Simulation summary

At the MACE-MPA-0 (machine-learned potential) level, LaLuCu2O2Se2 (P4mm) (-2% biaxial strain in the (100) plane) shows an atomic volume of 17.0 Å3/atom.
At the hybrid DFT (HSE06) level, Zn3BiClI2 (Pm) shows an atomic volume of 33.9 Å3/atom.
At the MS-PBEl level, LaNi2Sn (R-3m) shows an atomic volume of 19.9 Å3/atom.
At the hybrid DFT (HSE06) level, MgLiTe2 (Amm2) shows an atomic volume of 28.0 Å3/atom.
At the DFT (PBEsol) level, Au4Al3 (I4/mmm) shows an atomic volume of 16.2 Å3/atom.
According to MS-PBEl, Zr2VFe3 (R-3m) (remark: doubtful) has an atomic volume of 14.8 Å3/atom.
At the r2SCAN+D3(BJ)-ATM+SOC level, Cd2Hg3Te5 (R3m) shows an atomic volume of 34.7 Å3/atom.
According to DFT (r2SCAN), FeCr2S4 (C2/m) (-2.4% biaxial strain in the (001) plane) has an atomic volume of 13.0 Å3/atom. Measurements on unstrained FeCr2S4 (Fd-3m) find a volume of 17.83 Å³/atom (diffraction).
At the PET-OMat-S (machine-learned potential) level, AgHg2BS4 (I-4) shows an atomic volume of 21.4 Å3/atom.
According to DFT (r2SCAN), Al2CTe (I-42d) has an atomic volume of 18.7 Å3/atom.
At the DFT (r2SCAN) level, MgSe2 (I4/mcm) shows an atomic volume of 21.0 Å3/atom.
According to DFT (PBEsol), ScAu4Zn (P-1) has an atomic volume of 17.0 Å3/atom.
According to PET-MAD-S 1.6 (machine-learned potential), In2SeS (Pmn21) has an atomic volume of 26.2 Å3/atom.
At the DFT (PBEsol) level, Zr2NbMo3 (R-3m) shows an atomic volume of 18.2 Å3/atom.
According to AM05, cubic BN has an atomic volume of 5.8 Å3/atom. Measurements on BN (F-43m) find a volume of 5.91 Å³/atom (diffraction).
At the HISS level, ZnPbSn2S2Se2 (P2/m) shows an atomic volume of 25.0 Å3/atom.